{"formula": "Ba2OTe", "sg": "P4/nmm", "xc": "HSE06 hybrid DFT", "calculated largest spacing between adjacent energy levels near the Fermi level [eV]": 2.661, "calculated energy separation between the highest filled and lowest empty states [eV]": 2.661, "experiment": "optical gap 3.0 eV (approximate value)"}
{"formula": "Cs2ZrCl4Br2", "sg": "C2/m", "case": "neutral V_Cs, 36-atom supercell", "xc": "DD-r²SCANH", "remark": "doubtful: the k-mesh, or the interpolation on it, may be too coarse", "calculated largest spacing between adjacent energy levels near the Fermi level [eV]": 4.877, "calculated energy separation between the highest filled and lowest empty states [eV]": 0.100}
{"formula": "K2NaSbO4", "sg": "I-4", "xc": "HSE06 hybrid DFT", "calculated largest spacing between adjacent energy levels near the Fermi level [eV]": 4.525, "calculated energy separation between the highest filled and lowest empty states [eV]": 4.525}
{"formula": "Ga3PAsSb", "sg": "Cm", "case": "Bi substituting for Sb (site 2 of 2), 8.33% Bi", "xc": "HSE06 hybrid DFT", "calculated largest spacing between adjacent energy levels near the Fermi level [eV]": 0.310, "calculated energy separation between the highest filled and lowest empty states [eV]": 0.310}
{"formula": "ordered MoS1.5Se0.5", "sg": "R3m", "case": "neutral V_Se (site 1 of 2), 36-atom supercell", "xc": "HSEsol", "calculated largest spacing between adjacent energy levels near the Fermi level [eV]": 0.637, "calculated energy separation between the highest filled and lowest empty states [eV]": 0.637, "experiment": "MoS1.5Se0.5 (alloy, P63/mmc): optical gap 1.79 eV (1 layer, photoluminescence)"}
{"formula": "Na2GaI3", "sg": "C2/m", "case": "Te_I (site 1 of 2), substituted fraction x = 1/15", "xc": "HSE06 hybrid DFT", "calculated largest spacing between adjacent energy levels near the Fermi level [eV]": 2.130, "calculated energy separation between the highest filled and lowest empty states [eV]": 0.709, "net μ_spin per cell [Bohr magnetons]": 1, "largest on-site spin moment [Bohr magnetons]": 0.222}
{"formula": "Bi3InSb2Te9", "case": "two-dimensional structure", "xc": "GGA-PBEsol", "calculated largest spacing between adjacent energy levels near the Fermi level [eV]": 0.625, "calculated energy separation between the highest filled and lowest empty states [eV]": 0.625}
{"formula": "CsRbSnI6", "sg": "F-43m", "xc": "HSE06 hybrid DFT", "calculated largest spacing between adjacent energy levels near the Fermi level [eV]": 2.040, "calculated energy separation between the highest filled and lowest empty states [eV]": 0.938}
{"formula": "defect chalcopyrite CdAl2S4", "sg": "I-4", "case": "neutral Al vacancy (site 1 of 2), 35-atom cell", "xc": "GGA-PBEsol", "calculated largest spacing between adjacent energy levels near the Fermi level [eV]": 1.339, "calculated energy separation between the highest filled and lowest empty states [eV]": 0.000, "experiment": "undoped CdAl2S4 (tetragonal, I-4): band gap 4.2 eV (approximate)"}
{"formula": "Sr3In2As4", "sg": "C2/m", "case": "neutral Sr vacancy (10-fold site), 27-atom cell", "xc": "r2SCAN meta-GGA", "calculated largest spacing between adjacent energy levels near the Fermi level [eV]": 0.539, "calculated energy separation between the highest filled and lowest empty states [eV]": 0.000}
{"formula": "In6ReO12", "sg": "R-3", "case": "neutral O vacancy (3-fold site), 38-atom cell", "xc": "HSE06 hybrid DFT", "calculated largest spacing between adjacent energy levels near the Fermi level [eV]": 1.375, "calculated energy separation between the highest filled and lowest empty states [eV]": 0.989, "net μ_spin per cell [Bohr magnetons]": 4, "largest on-site spin moment [Bohr magnetons]": 2.609}
{"formula": "chalcopyrite magnesium silicon arsenide", "case": "Sn_As, 3.12% Sn doping", "xc": "GGA-PBEsol", "remark": "doubtful", "calculated largest spacing between adjacent energy levels near the Fermi level [eV]": 0.435, "experiment": "undoped MgSiAs2 (I-42d): band gap 1.83 eV"}
{"formula": "YGaAl6N8", "sg": "P-42m", "xc": "GGA-PBEsol", "calculated largest spacing between adjacent energy levels near the Fermi level [eV]": 2.628, "calculated energy separation between the highest filled and lowest empty states [eV]": 2.628}
{"formula": "ordered Sc0.75Ga0.25N", "sg": "Pmmm", "xc": "GGA-PBEsol", "calculated largest spacing between adjacent energy levels near the Fermi level [eV]": 0.314, "calculated energy separation between the highest filled and lowest empty states [eV]": 0.314}
{"formula": "TiSnS4", "sg": "P-3m1", "xc": "RS-DDH", "calculated largest spacing between adjacent energy levels near the Fermi level [eV]": 0.988, "calculated energy separation between the highest filled and lowest empty states [eV]": 0.988}
{"formula": "Sr3SeTe2", "sg": "P-3m1", "case": "neutral Se_i, 24-atom supercell", "xc": "HISS", "calculated largest spacing between adjacent energy levels near the Fermi level [eV]": 2.821, "calculated energy separation between the highest filled and lowest empty states [eV]": 2.821}